Computed values

[optB86b-vdW] ordered Hg₀.₇₅Cd₀.₂₅S in P4̄3m, No. 215: calculated band gap = 0.00 eV
[HISS] TaWNi in Ima2, No. 46: volume = 14.5 Å³/atom
[EAM (force field)] ZrAuCu₄ in F4̄3m, No. 216, (111) biaxial strain, ε = +1.6%: energy relative to the unstrained cell = 4.925 meV/atom, mean in-plane stress, positive in tension = 3.471 GPa
[DFT-HSE06] KAgZrF₆ in P312, No. 149, at 10 GPa: volume = 14.7 Å³/atom
[r²SCAN+SOC] V2Pd8NiRu in C2/m, +1.6% uniaxial strain along [010]: calculated band gap = 0.00 eV
[PET-OMAD-S+D3(BJ) (machine-learned potential)] ordered Hg₀.₄Zn₀.₆Se₀.₂Te₀.₈ in R3m, No. 160: lowest optical phonon at the zone centre (negative if imaginary) = 13.95 cm⁻¹
[DFT-r2SCAN] CuNiSn4 in R-3m: density = 7.852 g/cm³, mean distance to the nearest neighbour = 2.713 Å, lattice constant a = 4.459 Å, lattice constant c = 22.00 Å, mean distance from the Cu site to its 8 nearest neighbours = 2.761 Å
[DFT-PBEsol] Ba₃SeTe₂ in P3̄m1, No. 164: formation energy = -1.86 eV/atom
[optB88-vdW] InSbSeTe₂ in C2/m, No. 12, uniaxially strained by +3% along [010], zero transverse strain: energy relative to the unstrained cell = 5.533 meV/atom, uniaxial stress, positive in tension = 1.764 GPa
[DFT-HSE06] Ti₅Mo₃ in Im3̄m, No. 229 (remark: doubtful: it includes the strain energy of another functional's geometry): formation energy = 0.06 eV/atom
[PET-OMAD-S (machine-learned potential)] ordered Sn₀.₁₂₅Ge₀.₁₂₅Si₀.₇₅ in P4̄2m, No. 111, (001) biaxial strain, ε = -2.4%: volume = 21.3 Å³/atom
[PET-OMat-S (machine-learned potential)] RhCu₂Al in F4̄3m, No. 216: elastic constant C11 = 155.1 GPa, elastic constant C12 = 164.7 GPa, elastic constant C44 = 95.49 GPa
[HSE06+D3] SrOCl in C2/m, No. 12, lattice fixed to that of CaOCl: lowest optical phonon at the zone centre (negative if imaginary) = 84.18 cm⁻¹
[DFT-r2SCAN] HfTiN2O in I4mm: volume = 15.7 Å³/atom
[r²SCANh] KNa₂SbSe₃S in Cm, No. 8: calculated smallest direct gap = 2.214 eV
[PBEsol+DMFT] nickel selenide in R3̄m, No. 166, lattice fixed to that of NiTe: largest lasting moment of a d shell in the paramagnet = 0.128 μB, largest instantaneous moment of a d shell = 1.084 μB, mass enhancement of the quasiparticles = 1.379
[DFT (LDA)] Ag₂Te₂S in C2/m, No. 12: volume = 25.4 Å³/atom
[evGW0@r²SCAN] cubic BAs in F-43m, +2% uniaxial strain along [001]: calculated smallest direct gap = 4.179 eV; vs measured: unstrained BAs (zinc blende, F-43m): smallest direct gap 4.12 eV (300 K, spectroscopic ellipsometry)
[DFT-PBEsol] Sr2BiH2 in I4/mmm: density of states within about 0.2 eV of the Fermi level = 0.155 states/eV per atom
[HSE06+BSE] tellurium dioxide in Fdd2, No. 43, [100]–[010] shear strain: +1.5%: binding energy of the lowest direct exciton = 0.622 eV, energy of the lowest bright exciton = 4.561 eV, refractive index at 589 nm with excitons = 2.298; vs measured: unstrained TeO2 (phase not stated): refractive index 2.35 (visible)
[DFT (LDA)] AlBN₂ in R3m, No. 160, +1.6% uniaxial strain parallel to [0001]: volume = 8.1 Å³/atom
[DD-r²SCANH] rock-salt MgSe in Fm-3m, +3.6% uniaxial strain along [001]: calculated smallest direct gap = 4.045 eV; vs measured: unstrained MgSe (zinc blende, F-43m): band gap 4.05 eV (300 K)
[DFT-HSE06] Ag2InSnSb2 in Cm (remark: doubtful: the k-mesh, or the interpolation on it, may be too coarse): density of states within about 0.4 eV of the Fermi level = 0.357 states/eV per atom, highest zone-centre vibration of the computed cell = 149.6 cm⁻¹
[DFT-r2SCAN] ordered Mg₀.₅Zn₀.₅O in Pmn2₁, No. 31 (remark: without LO-TO splitting): highest zone-center phonon frequency = 600 cm-1
[HSE06+D3(BJ)] SO3 in P21/c, +1.5% shear strain between [001] and [010] (remark: without LO-TO splitting): highest zone-center phonon frequency = 1564 cm-1
[PET-OMat-S (machine-learned potential)] V₂Mn in I4/mmm, No. 139, (110) biaxial strain, ε = -1.5%: lowest optical phonon at the zone centre (negative if imaginary) = 222.5 cm⁻¹
[DFT (LDA)] L21 VNi₂Ga: formation energy = -0.33 eV/atom
[DFT-r2SCAN] MgAgInSn in P3m1: density of states within about 0.2 eV of the Fermi level = 0.272 states/eV per atom, mean Fermi velocity = 9.599 10⁵ m/s, Drude plasma energy (mean over directions) = 5.418 eV, Drude plasma energy (in the basal plane) = 5.501 eV, Drude plasma energy (along c) = 5.250 eV, resistivity times mean free path, ρλ (mean over directions) = 17.43 10⁻¹⁶ Ω m²
[DFT-PBEsol] Rb₂CaMgF₆ in Fm3̄m, No. 225, at 3 GPa (remark: without LO-TO splitting): highest zone-center phonon frequency = 506 cm-1
[DFT-PBEsol] Fe₃GaSi₂ in P6/mmm, No. 191, (0001) biaxial strain, ε = +0.8%: density of states within about 0.4 eV of the Fermi level = 0.545 states/eV per atom, highest zone-centre vibration of the computed cell = 472.6 cm⁻¹, largest spin moment on one atom = 1.502 μB, energy relative to the unstrained cell = 2.192 meV/atom, mean in-plane stress, positive in tension = 3.206 GPa
[GW (G0W0 from HSE06)] CoSnF6 in R-3: calculated band gap = 5.56 eV
[DFT-r2SCAN] BaPt₂Zn₂ in I4/mmm, No. 139, [100]–[001] shear strain: +3.38%: density of states within about 0.2 eV of the Fermi level = 0.344 states/eV per atom, energy relative to the unstrained cell = 2.888 meV/atom, shear stress = 1.286 GPa